Simulation summary

PET-OMat-S (machine-learned potential) gives Mg2LiGe [F-43m] a volume per atom of 19.1 Å3/atom.
PBE+D3(BJ) predicts that monoclinic ordered Ti0.5Hf0.5SSe [P2/m] has a volume per atom of 21.1 Å3/atom.
PBEsol gives hexagonal ZrNi6Si6 (zirconium nickel silicide) [P6/mmm] (uniaxial strain ∥ [0001]: +1.5%) a volume per atom of 12.1 Å3/atom.
r²SCAN gives K2Bi4S7 [C2/c] a volume per atom of 29.3 Å3/atom.
MACE-MPA-0 (machine-learned potential) gives orthorhombic intermetallic PdPb4 [Ccce] (uniaxial strain ∥ [010]: -0.5%) a volume per atom of 28.5 Å3/atom.
MACE-MPA-0 (machine-learned potential) predicts that hexagonal LiInO2 (lithium indium oxide) [P-6m2] has a volume per atom of 12.8 Å3/atom.
PBE predicts that orthorhombic intermetallic Ta2NbAl9 [Fmmm] (uniaxial strain ∥ [001]: +1.6%) has a volume per atom of 16.2 Å3/atom.
optB88-vdW predicts that rhombohedral ordered Ge0.4Sn0.6 [R-3m] has a volume per atom of 31.5 Å3/atom.
PBEsol gives tetragonal intermetallic InBi [P4/nmm] (uniaxial strain ∥ [001]: -2.4%) a volume per atom of 28.9 Å3/atom. Experimentally, unstrained InBi (P4/nmm) has a volume of 29.88 Å³/atom (diffraction).
vdW-DF-cx predicts that CdPbAsCl [P3m1] (at 4.5 GPa) has a volume per atom of 23.9 Å3/atom.
CHGNet 0.3.0 (machine-learned potential) gives hexagonal intermetallic GdAuIn [P-62m] a volume per atom of 23.9 Å3/atom. As measured, GdAuIn (P-62m) has a volume of 22.73 Å³/atom (diffraction).
MACE-MPA-0 (machine-learned potential) predicts that tetragonal ZrNiSi2 (zirconium nickel silicide) [P4/mmm] has a volume per atom of 14.3 Å3/atom.